- ZnHg3SeTe3 (R3m, no. 160): HSE06 theoretical smallest direct gap 0.454 eV
- GaTaO4 (F-43m): HSE12 theoretical smallest direct gap 6.845 eV
- zinc aluminum telluride (ZnAl2Te4) (Fd-3m, no. 227): DD-PBE0 theoretical smallest direct gap 1.219 eV
- Ba2HfZrO6 (P4/mmm, no. 123), biaxial ε_∥ = -1.6%, (001) plane: PBEsol theoretical smallest direct gap 3.392 eV
- Sr2SeTe (P4/mmm, no. 123): LDA theoretical smallest direct gap 1.821 eV
- CsKRb2Mg4P4 (I4mm): evGW@r²SCAN theoretical smallest direct gap 2.986 eV
- GeC (R-3m), -1.5% biaxial strain in the (0001) plane, other dimensions held: mBJ theoretical smallest direct gap 2.726 eV
- Fr2AgGaF6 (Fm-3m, no. 225), biaxial ε_∥ = -0.75%, (111) plane: mTASK theoretical smallest direct gap 4.991 eV
- B1 aluminium nitride: AM05 theoretical smallest direct gap 5.796 eV; vs measured: AlN (F-43m): smallest direct gap 5.93 eV (film, spectroscopic ellipsometry)
- MgZn4Se5 (I-4m2, no. 119): r²SCAN+D4 theoretical smallest direct gap 2.126 eV
- magnesium chromate(VI) (MgCrO4) (Cmcm, no. 63): HSE06 theoretical smallest direct gap 3.712 eV
- GeSi3 (P-4m2, no. 115), pressure: 1 GPa: WC theoretical smallest direct gap 0.516 eV
- InGaP2 (R3m, no. 160): RS-DDH theoretical smallest direct gap 1.519 eV; vs measured: Ga0.5In0.5P (alloy, F-43m): band gap 1.85 eV (direct)
- chalcopyrite silver aluminium diselenide, ε = +2% along [001], all other strain components zero: HLE16 theoretical smallest direct gap 2.424 eV; vs measured: unstrained AgAlSe2 (chalcopyrite, I-42d): band gap 2.55 eV
- Ag2CdGeTe4 (I-4, no. 82): HSE06 theoretical smallest direct gap 0.796 eV
- Hf3SnO8 (I-42m, no. 121), biaxial ε_∥ = +1.2%, (001) plane: HSE06 theoretical smallest direct gap 5.367 eV
- BaPdS2O6 (C2/c, no. 15): r²SCAN theoretical smallest direct gap 1.809 eV
- LaCu2InO4 (P-3m1, no. 164), biaxial ε_∥ = +1.5%, (0001) plane: HSE06 theoretical smallest direct gap 2.206 eV, energy relative to the unstrained cell 3.754 meV/atom, mean in-plane stress, positive in tension 2.463 GPa
- NbS2Cl2 (C2/m, no. 12), constrained to the NbSe2Cl2 lattice: HSE06+D3(BJ) theoretical smallest direct gap 2.411 eV
- Ca2MgN2 (C2/m), +1% biaxial strain in the (001) plane: r²SCAN+D3(BJ)-ATM theoretical smallest direct gap 0.588 eV
- BaCaZnTe3 (Cmcm, no. 63): HSE06 theoretical smallest direct gap 2.329 eV
- SnSi4 (R-3m, no. 166), constrained to the GeSi4 lattice: HSE06 (remark: doubtful) theoretical smallest direct gap 1.010 eV
- Lu3YO6 (P3m1, no. 156): HSE06 theoretical smallest direct gap 5.665 eV
- BaSiN2 (I-42d, no. 122), biaxial ε_∥ = +1.6%, (110) plane: SCAN theoretical smallest direct gap 2.991 eV; vs measured: unstrained BaSiN2 (Cmce): band gap 4.1 eV (powder, diffuse reflectance)